Calculated properties

Formula; Symmetry; Case; measured; Theory; Result
V2AlC; R3m; -; "V2AlC (211 MAX phase, P63/mmc): Poisson's ratio 0.2; V2AlC (P63/mmc): longitudinal speed of sound 7.989 km/s (polycrystal, ultrasonic speeds of sound), transverse speed of sound 4.91 km/s (by ultrasonic pulse echo, on a polycrystal)"; DFT (PBEsol); "elastic modulus C13 105.7 GPa; elastic modulus C33 336.9 GPa; elastic modulus C44 151.3 GPa; Poisson's ratio (Hill) 0.196; speed of sound (longitudinal, polycrystalline) 8.548 km/s; polycrystalline transverse sound velocity 5.256 km/s"
Mo2RuNi; -; film with its surfaces parallel to the (100) planes, about 8 Å thick ({110} on the underlying tetragonal axes), with Ag for the outermost Ni; -; DFT (PBEsol); work function φ 4.58 eV
Zr4Ti4CuAg3; I4mm; -; -; DFT (PBEsol); formation enthalpy -0.07 eV/atom
GeSi5; P2; neutral Ge vacancy, 48-atom cell; -; DFT (r2SCAN); "average displacement of first-nearest-neighbor atoms away from the defect site -0.267 Å; largest host-atom relaxation distance 0.382 Å"
(11-20) BaNbRhO6 surface; P312; 5.3 Å film; -; DFT (r2SCAN); calculated energy gap 0.78 eV
Cd4ZnS4Te; R3m; Cu substituting for Cd (site 4 of 4), 1 in 16; -; SevenNet-l3i5 (machine-learned potential); ΔE_sub 1.17 eV
RbCaH3; Pm-3m; Ag substituting for Ca, 1 in 8; -; hybrid DFT (HSE06); "calculated largest energy gap near the Fermi level 1.984 eV; calculated HOMO-LUMO gap 0.000 eV; total magnetization of the cell 1 Bohr magnetons; maximum spin magnetic moment on a single atom 0.258 Bohr magnetons"
Sc3ZrCo8; R3m; -; -; HSEsol; average DOS within approximately ±0.4 eV of the Fermi level 0.690 states/eV per atom
Co2HfSi2; I4/mmm; Sb(Si), 1 in 10; -; DFT (r2SCAN); average DOS within approximately ±0.4 eV of the Fermi level 0.523 states/eV per atom
Ta4Al2CN; P-3m1; neutral V(N), 32-atom cell; -; r2SCAN-L; average DOS within approximately ±0.4 eV of the Fermi level 0.374 states/eV per atom
SnGeSSe; P21/m; sheet, 1 layer; -; HSE06@PBE; calculated energy gap 1.39 eV
Pd2Au5Ag; Pbam; neutral Pd vacancy, 32-atom cell, from the pure elements; -; MACE-MPA-0 (machine-learned potential); defect formation energy 0.90 eV